{"compound": "hexagonal Zn3GaPAs2", "space_group": "P-6m2", "method": "PET-OMAD-S (machine-learned potential)", "remark": "without LO-TO splitting", "highest-frequency Γ mode without LO–TO splitting [cm-1]": 377}
{"compound": "tetragonal lead silicide (Pb3Si)", "space_group": "P-4m2", "method": "DFT-PBEsol", "lowest optical phonon frequency at Γ (imaginary shown as negative) [cm-1]": 10.12}
{"compound": "tetragonal tungsten molybdenum oxide (W2MoO9)", "space_group": "P4/mmm", "method": "PET-OMat-S (machine-learned potential)", "Voigt–Reuss–Hill shear modulus [GPa]": 130.0, "Young's modulus E in the Hill approximation [GPa]": 323.4, "c11 [GPa]": 572.5, "c12 [GPa]": 27.78, "c13 [GPa]": 32.01, "c33 [GPa]": 567.6}
{"compound": "MnFe4Co2", "space_group": "Fmm2", "system": "-0.8% biaxial strain in the (001) plane", "method": "DFT-PBE", "net magnetization [μB/atom]": 2.0}
{"compound": "tetragonal Li5VP2O9", "space_group": "I4/mcm", "system": "+0.5% biaxial strain in the (100) plane", "method": "DFT-PBE", "lattice constant c [Å]": 7.922, "ρ_calc [g/cc]": 2.821, "average nearest-neighbor distance ⟨dNN⟩ [Å]": 1.721, "shortest P nearest-neighbour distance [Å]": 1.547, "largest P–ligand distance in the first coordination shell [Å]": 1.568, "strain perpendicular to the (100) plane [%]": -0.301}
{"compound": "Sc2Se2Te", "system": "sheet", "method": "DFT-PBE", "calculated band gap [eV]": 0.6}
{"compound": "zirconium carbosulfide MAX phase", "space_group": "P63/mmc", "experiment": "volume = 15.12 Å³/atom (diffraction)", "method": "DFT-PBEsol", "volume per atom [A^3/atom]": 15}
{"compound": "tetragonal In2PAs", "space_group": "P-4m2", "method": "DFT (r2SCAN)", "calculated band gap [eV]": 0.5}